DFT results

At the HSE06@PBE level, LiPO3 (space group R-3c) shows a computed bandgap energy of 5.73 eV.
According to r2SCAN, rhombohedral BaTiO3 has a computed smallest direct gap of 3.540 eV. In the lab, BaTiO3 (tetragonal, P4mm) shows a smallest direct gap of 3.13 eV (single crystal, 298 K, from k^2 extrapolation, optical absorption edge).
According to LAK, potassium tantalum niobium oxide (K2TaNbO6) (space group P4/mmm) has a mean atomic volume of 13.0 Å³/atom.
According to MACE-MPA-0 (machine-learned potential), scandium aluminum indium nitride (Sc3Al2InN6) (space group C2/m) has a Voigt–Reuss–Hill shear modulus of 128.1 GPa and a Young's modulus (Voigt–Reuss–Hill average) of 317.5 GPa.
At the PBEsol level, intermetallic MnPtNi6 (space group Fm-3m) (+2.25% uniaxial strain along [001], other dimensions held) (remark: doubtful) shows a degree of spin polarisation around EF of -50.18 %.
At the LDA level, CuAu-type InGaAs2 (+1% uniaxial strain along [110]) (remark: doubtful: it includes the strain energy of another functional's geometry) shows an energy relative to the unstrained structure of 1.302 meV per atom.
At the PBEsol level, ScSbSeTe2 (space group P21/m) (-3% biaxial strain in the (001) plane) shows a computed bandgap energy of 0.70 eV.
At the PBE level, Al2SeS (space group P-6m2) (+2.25% biaxial strain in the (0001) plane) shows a computed bandgap energy of 1.13 eV.
According to r2SCAN, tantalum nickel silicide (TaNiSi2) (space group P4/mmm) has a density of states within about 0.2 eV of the Fermi energy of 0.565 states/eV per atom.
At the PBE level, gamma-Ag3SI shows a mh* (harmonic average over directions) of 1.256 m₀, a Voigt–Reuss–Hill shear modulus of 9.87 GPa, a Young's modulus (Voigt–Reuss–Hill average) of 27.43 GPa, a C11 of 61.46 GPa and a C12 of 38.68 GPa.
According to r2SCAN, intermetallic Cr2In (space group I4/mmm) (remark: without LO-TO splitting) has a highest phonon wavenumber at q = 0 (without LO–TO splitting) of 354 cm⁻¹.
According to PBE+D3(BJ), potassium silver lutetium chloride (K2AgLuCl6) (space group Fm-3m) has a mean atomic volume of 28.4 Å³/atom.
At the PBEsol level, GeTiO4 (space group P-3m1) (+1.5% uniaxial strain along [11-20]) shows a mean ε_trans of -0.590 %.
At the B3LYP level, ScBiSe2Te (space group R3m) shows a computed smallest direct gap of 1.448 eV.
At the PBEsol level, scandium indium nitride (Sc3In2N5) (space group R-3m) (+0.8% biaxial strain in the (0001) plane) (remark: doubtful: the differences between the cells may be largely numerical noise or rounding) shows a mh* (harmonic average over directions) of 0.401 m₀.
According to PBEsol, lead zirconium titanium oxide (Pb2ZrTiO6) (space group P4/mmm) (remark: without LO-TO splitting) has a highest phonon wavenumber at q = 0 (without LO–TO splitting) of 742 cm⁻¹.
At the PBEsol level, HfN (space group F-43m) shows a mean atomic volume of 14.5 Å³/atom. In the lab, HfN (Fm-3m) shows a volume of 11.53 Å³/atom (diffraction).
At the PBE+D3(BJ) level, Ga2Al2As3Bi (space group Pm) (+0.5% uniaxial strain along [100]) shows a mean atomic volume of 25.1 Å³/atom.
According to GLLB-SC, a nanosheet of tungsten sulfide (WS2) has a mh* (harmonic average over directions) of 0.405 m₀.
At the PBE level, Cs3CoGe4 (space group Pmmn) shows a net magnetic moment μ of 0.11 Bohr magnetons per atom.
According to SevenNet-l3i5 (machine-learned potential), silver aluminum oxide (AgAlO2) (space group R-3m) has a ΔEf of -1.87 eV atom⁻¹.
According to LDA, GeSi5N8 (space group I-4) has a low-frequency dielectric constant of 9.7.
At the PET-OMat-S+D3(BJ) (machine-learned potential) level, Ge3Si3N8 (space group Pm) shows a ΔEf of -0.71 eV atom⁻¹.
At the B3LYP level, Cs2Rb2Cl3Br (space group P4mm) (+0.8% biaxial strain in the (100) plane) shows a computed smallest direct gap of 6.120 eV.
According to PET-OMAD-S (machine-learned potential), GeSiCSn (space group R3m) has a ΔEf of 0.44 eV atom⁻¹.
According to PBEsol, a nanosheet of Mn2S2Se (on the lattice of Ti2S2Se) (remark: doubtful) has a net magnetic moment μ of 1.60 Bohr magnetons per atom.
According to PBEsol, InBi (space group Immm) has a longest In–X distance (X = first-shell neighbor) of 3.294 Å.
According to CHGNet 0.3.0 (machine-learned potential), gallium molybdenum oxide (Ga2MoO6) (space group P42/mnm) has a C44 of 57.59 GPa, a Hill-averaged Poisson ratio of 0.308, a speed of sound (longitudinal, polycrystalline) of 6.393 km s⁻¹, a polycrystalline shear wave velocity of 3.368 km s⁻¹ and an elastic-constant Debye temperature TD of 507.5 K.
According to PBEsol, tungsten molybdenum nitride (WMoN2) (space group P63/mmc) (+3% uniaxial strain along [1-100]) has a density of states within about 0.2 eV of the Fermi energy of 0.364 states/eV per atom and a stress along the uniaxial loading direction (positive for tension) of 14.67 GPa.
At the r2SCAN level, platinum nickel silicide (Pt3NiSi4) (space group Pm) shows a density of states within about 0.2 eV of the Fermi energy of 0.268 states/eV per atom.
According to PBE+U, potassium lanthanum vanadium oxide (K2La2V3O10) (space group I4/mmm) has a ΔEf of -2.90 eV atom⁻¹.
At the LDA level, manganese iron silicide (Mn3Fe3Si2) (space group P-6m2) (remark: doubtful) shows a ΔEf of -0.30 eV atom⁻¹.